When the V_Hf⁰ defect (3-fold site) in Hf3C2Sb (P63/mmc, hexagonal) (cell size N_atoms = 48) is calculated with TASK, the density of states within about 0.4 eV of the Fermi level is 0.301 states/eV per atom.

When the (001) surface plane of IrSbTe (P213, cubic) (12.8 Å thick) is calculated with r²SCAN, the electron affinity is 4.51 eV.

When HfZrN2 (C2/m, monoclinic) is calculated with SevenNet-0 (machine-learned potential), the volume is 12.0 Å³ per atom.

When Ta3Si2 (P4/mbm, tetragonal) is calculated with HISS, the density of states within about 0.4 eV of the Fermi level is 0.394 states/eV per atom.

When the V_Pt⁰ defect (next to 8 Pt and 4 Y) in YCrPt6 (P4/mmm, tetragonal) (cell size N_atoms = 32) is calculated with PBEsol, the density of states within about 0.4 eV of the Fermi level is 0.937 states/eV per atom, the spin polarisation near the Fermi level is 43.62 %, the net spin moment of the cell is 9.002 μB and the largest spin moment on one atom is 2.577 μB.

When Y4PdGa12 (Im-3m, cubic) is calculated with HISS (remark: doubtful), the density of states within about 0.4 eV of the Fermi level is 0.186 states/eV per atom.

When Os4Si3Ge (R3, rhombohedral) is calculated with PBEsol, the volume is 13.7 Å³ per atom.

When the (11-20) surface plane of FrNbF6 (R-3, rhombohedral) (4.1 Å thick) is calculated with PBEsol, the mean distance to the nearest neighbour is 2.039 Å, the distance between the film's outermost nuclei is 2.652 Å and the shortest distance between two atoms is 1.902 Å.

We ran r²SCAN on the O_i⁰ defect in Li3BaNb4O12 (Im-3, cubic) (40-atom host supercell, chemical potentials taken from the elemental phases) and found that its formation energy is -1.11 eV.

When a (100) film of Co2Ge (about 7 Å thick) is calculated with PBEsol, the lattice constant a is 3.769 Å, the lattice constant b is 7.129 Å, the mean distance to the nearest neighbour is 2.313 Å and the height between the outermost atoms is 6.244 Å.

We ran optB88-vdW on the (010) surface plane of CaMg5Ag2 (Immm, orthorhombic) (8.7 Å thick) and found that its work function is 3.24 eV.

We ran LAK on the (110) surface of Hg2SeTe (Pmn21) (12.0 Å film) and found that its ionization potential is 5.56 eV.

When the (10-10) surface plane of Ni3In (P63/mmc, hexagonal) (13.7 Å thick) is calculated with r²SCAN (remark: doubtful: it includes the strain energy of another functional's geometry), the surface energy is 1.39 J/m².

We ran PBEsol on the (100) surface plane of Ru2NiCuAl4 (I4mm, tetragonal) (8.0 Å thick) and found that its work function is 4.92 eV.

When Ti7BiGa4N4 (Cm, monoclinic) (small pair separation) is calculated with PET-OMAD-S (machine-learned potential), the interaction energy of the pair (negative for attraction) is -2.155 eV.

When the (001) surface plane of BeTlBr3 (C2/m, monoclinic) (16.3 Å thick) is calculated with HISS+SOC (remark: doubtful: it includes the strain energy of another functional's geometry), the surface energy is 0.02 J/m².

When the (10-11) surface plane of VCo6Ge6 (P6/mmm, hexagonal) (3.7 Å thick) is calculated with r²SCAN (remark: doubtful), the work function is 4.55 eV.

When ScRh2Pt2In3 (Cm, monoclinic) is calculated with r2SCAN+SOC, the computed band gap is 0.00 eV.

When Ba3Nb2TiO9 (P-3m1) is calculated with r2SCAN+rVV10, the density of states within about 0.4 eV of the Fermi level is 0.245 states/eV per atom.

We ran MACE-MPA-0 (machine-learned potential) on BaLaTe2 (R-3m, rhombohedral) and found that its formation energy is -1.69 eV per atom.

When Hg2TeS (P1, triclinic) is calculated with LDA, the computed band gap is 0.58 eV.

We ran r²SCAN on Mg3HfTiMnN6 (C2, monoclinic) and found that its mean distance from Ti to its 6 nearest neighbours is 2.094 Å and its mean distance from Mn to its 6 nearest neighbours is 2.068 Å.

When a (001) film of Pb8Te (about 10 Å thick, with Sn for the outermost Pb) is calculated with PBEsol, the mean distance to the nearest neighbour is 3.187 Å, the height between the outermost atoms is 7.497 Å and the distance from a replaced site to the nearest atom of the rest of the film is 3.175 Å.

We ran PET-OMat-S (machine-learned potential) on Sc3Ru2IrAl3 (P-62m) and found that its shear modulus (Hill average) is 37.00 GPa, its Young's modulus (Hill average) is 101.2 GPa, its elastic constant C11 is 170.5 GPa, its elastic constant C12 is 96.63 GPa, its elastic constant C13 is 112.9 GPa and its elastic constant C33 is 156.3 GPa.

We ran SevenNet-0 (machine-learned potential) on MgPt5Pd2 (I4/mmm, tetragonal) (remark: without LO-TO splitting) and found that its highest zone-center phonon frequency is 229 cm⁻¹.

We ran r²SCAN on a neutral Tl interstitial in NaTlSbCl6 (P312) (27-atom cell, from the pure elements) and found that its formation energy is -2.05 eV.

When Ti4C2AsP (P-6m2, hexagonal) is calculated with r²SCAN, the density of states within about 0.4 eV of the Fermi level is 0.516 states/eV per atom.

We ran r2SCAN+SOC on the (010) surface plane of TaNb2Mo3 (Amm2, orthorhombic) (8.0 Å thick) and found that its density of states within about 0.2 eV of the Fermi level is 0.937 states/eV per atom.

We ran PBEsol on CaAg2TeSe4 (Imma) and found that its density of states within about 0.4 eV of the Fermi level is 0.442 states/eV per atom, its shear modulus (Hill average) is 19.41 GPa, its Young's modulus (Hill average) is 53.00 GPa, its Poisson's ratio (Hill average) is 0.365, its longitudinal speed of sound in a polycrystal is 3.791 km/s and its transverse speed of sound in a polycrystal is 1.747 km/s.

When a (110) thin film of Zr2MnRh (approx. thickness 11 Å, Fe instead of the outermost Mn) is calculated with HSE12, the work function is 4.12 eV.

We ran r²SCAN on CaV2O6 (C2/m, monoclinic) and found that its lattice constant a is 10.12 Å, its lattice constant b is 3.642 Å, its lattice constant c is 7.141 Å, its density is 3.090 g/cm³, its mean distance to the nearest neighbour is 1.781 Å and its β of the conventional cell is 103.6 °. Measurements on CaV2O6 (C2/m) find a = 10.063, b = 3.674, c = 7.04 Å (powder, synchrotron X-ray diffraction, on the paper's own axes).

We ran PET-OMAD-S (machine-learned potential) on NbPt2S3Te3 (Cm, monoclinic) (remark: doubtful: it includes the strain energy of another functional's geometry) and found that its formation energy is -0.40 eV per atom.